rhombohedral ordered Cd0.75Hg0.25S0.5Se0.5 (R3m) was studied in SevenNet-0 (machine-learned potential), where its ΔEf equals -0.50 eV atom⁻¹.
triclinic ordered In0.5Ga0.25Al0.25Sb0.25As0.75 (P1) was studied in PET-OMat-S+D3(BJ) (machine-learned potential), where its Voigt–Reuss–Hill shear modulus equals 28.62 GPa, its Hill-averaged Young's modulus equals 73.47 GPa, its ω_max(Γ) of the simulation cell equals 344.8 cm-1, its alloy formation enthalpy from the I-4 parent compounds In2GaAlAs4 and In2GaAlSb4 equals 10.62 meV atom⁻¹, its Poisson's ratio νH in the Hill approximation equals 0.284 and its empirical Vickers hardness estimate equals 4.322 GPa.
orthorhombic AgCuAl2 (Cmme) (constrained to the IrCuAl2 lattice) was studied in DFT (r2SCAN), where its average DOS within approximately ±0.2 eV of the Fermi level equals 0.292 states/eV per atom.
Within rSCAN, orthorhombic Rb2Pt3Se4 (Fmmm) (remark: doubtful: it includes the strain energy of another functional's geometry) is found to have a ΔEf of -0.78 eV atom⁻¹.
Within AM05, cinnabar HgTe is found to have a mean atomic volume of 28.3 Å³/atom. As measured, HgTe (F-43m) has a volume of 33.50 Å³/atom (diffraction).
rhombohedral ordered Ga0.4Al0.6P0.4Sb0.6 (R3m) was studied in hybrid DFT (HSE06), where its calculated Eg (direct) equals 0.996 eV.
Within HISS, rock-salt ZrN (sheared by +2.25% between the [001] and [110] axes) (remark: without LO-TO splitting) is found to have a highest phonon wavenumber at q = 0 (without LO–TO splitting) of 526 cm-1.
Within DFT-PBEsol, Yb2AgRu3Si4 (C222) is found to have an average DOS within approximately ±0.4 eV of the Fermi level of 2.557 states/eV per atom, a Voigt–Reuss–Hill shear modulus of 70.21 GPa, a Hill-averaged Young's modulus of 180.2 GPa, an ω_max(Γ) of the simulation cell of 436.7 cm-1, an alloy formation enthalpy from the I4/mmm parent compounds YbRu2Si2 and YbAg2Si2 of 12.68 meV atom⁻¹ and a Poisson's ratio νH in the Hill approximation of 0.283.
monoclinic Li2TeI4Br2 (C2) was studied in SCAN, where its calculated bandgap energy equals 2.07 eV.
AuZn2Ga (P4/mmm) was studied in hybrid DFT (HSE06), where its average DOS within approximately ±0.2 eV of the Fermi level equals 0.208 states/eV per atom.
tetragonal WRuAg2 (I-4m2) was studied in DFT-PBEsol, where its mean atomic volume equals 15.2 Å³/atom.
Within DFT (r2SCAN), monoclinic ZnInGaSnN4 (Pm) is found to have a softest optical mode frequency at q = 0 (negative if unstable) of 100.7 cm-1.